YHfGe (space group P4/nmm), with the lattice vectors of YTiGe by r2SCAN meta-GGA -> second-order elastic constant C33 245.7 GPa, second-order elastic constant C44 57.30 GPa, Poisson's ratio ν_H in the Hill approximation 0.301, speed of sound (longitudinal, polycrystalline) 4.745 km/s, speed of sound (shear waves, polycrystal) 2.530 km/s, Debye temperature from elastic wave velocities 305.1 K
W3Ru4Ti (space group I4/mmm) by HSE06 hybrid DFT -> second-order elastic constant C33 484.3 GPa, second-order elastic constant C44 109.6 GPa, Poisson's ratio ν_H in the Hill approximation 0.316, speed of sound (longitudinal, polycrystalline) 5.779 km/s, speed of sound (shear waves, polycrystal) 2.995 km/s, Debye temperature from elastic wave velocities 408.0 K
TiWS2Se2 (space group P-3m1) by r²SCAN+rVV10 -> second-order elastic constant C33 49.00 GPa, second-order elastic constant C44 18.35 GPa, Poisson's ratio ν_H in the Hill approximation 0.199
Ta4V5 (space group P-3m1) by DFT (PBEsol) -> second-order elastic constant C33 253.2 GPa, second-order elastic constant C44 60.00 GPa, Poisson's ratio ν_H in the Hill approximation 0.388, speed of sound (longitudinal, polycrystalline) 4.700 km/s, speed of sound (shear waves, polycrystal) 2.013 km/s, Debye temperature from elastic wave velocities 274.0 K
Zr3NbMg2C2 (space group P3m1) by HSE06 hybrid DFT -> second-order elastic constant C33 182.5 GPa, second-order elastic constant C44 24.69 GPa, Poisson's ratio ν_H in the Hill approximation 0.286, speed of sound (longitudinal, polycrystalline) 5.846 km/s, speed of sound (shear waves, polycrystal) 3.199 km/s, Debye temperature from elastic wave velocities 404.1 K
ScAgGe2 (space group P4/nmm) by DFT (PBEsol) -> second-order elastic constant C33 145.1 GPa, second-order elastic constant C44 52.35 GPa, Poisson's ratio ν_H in the Hill approximation 0.280, speed of sound (longitudinal, polycrystalline) 4.780 km/s, speed of sound (shear waves, polycrystal) 2.644 km/s, Debye temperature from elastic wave velocities 337.4 K
V5RuSi2 (space group P-4m2) by DFT (PBEsol) -> second-order elastic constant C33 469.1 GPa, second-order elastic constant C44 127.0 GPa, Poisson's ratio ν_H in the Hill approximation 0.251, speed of sound (longitudinal, polycrystalline) 7.788 km/s, speed of sound (shear waves, polycrystal) 4.488 km/s, Debye temperature from elastic wave velocities 639.4 K
BaCoRhP2 (space group I-4m2) by DFT (PBEsol) -> second-order elastic constant C33 129.8 GPa, second-order elastic constant C44 49.63 GPa, Poisson's ratio ν_H in the Hill approximation 0.261, speed of sound (longitudinal, polycrystalline) 5.037 km/s, speed of sound (shear waves, polycrystal) 2.863 km/s, Debye temperature from elastic wave velocities 360.7 K
MgHg2Zn2Se5 (space group R3m), with the lattice vectors of CdHg2Zn2Se5 by r2SCAN meta-GGA -> second-order elastic constant C33 94.03 GPa, second-order elastic constant C44 15.98 GPa, Poisson's ratio ν_H in the Hill approximation 0.333, speed of sound (longitudinal, polycrystalline) 3.545 km/s, speed of sound (shear waves, polycrystal) 1.776 km/s, Debye temperature from elastic wave velocities 198.7 K
ZnAl2SiN4 (space group I-42m), with the lattice vectors of ZnAl2GeN4 by DFT (PBEsol) -> second-order elastic constant C33 264.6 GPa, second-order elastic constant C44 165.3 GPa, Poisson's ratio ν_H in the Hill approximation 0.217, speed of sound (longitudinal, polycrystalline) 9.133 km/s, speed of sound (shear waves, polycrystal) 5.490 km/s, Debye temperature from elastic wave velocities 816.0 K
USb2 (space group P4/nmm) by DFT (PBEsol) -> second-order elastic constant C33 138.2 GPa, second-order elastic constant C44 33.31 GPa, maximum spin magnetic moment on a single atom 1.763 μB, Poisson's ratio ν_H in the Hill approximation 0.310 [measured: ordered moment = 1.9 μB (single crystal, for U, elastic neutron scattering)]
TlAgPtF6 (space group P312) by DFT (PBEsol) -> second-order elastic constant C33 20.14 GPa, second-order elastic constant C44 10.59 GPa, Poisson's ratio ν_H in the Hill approximation 0.384, speed of sound (longitudinal, polycrystalline) 2.335 km/s, speed of sound (shear waves, polycrystal) 1.013 km/s, Debye temperature from elastic wave velocities 129.2 K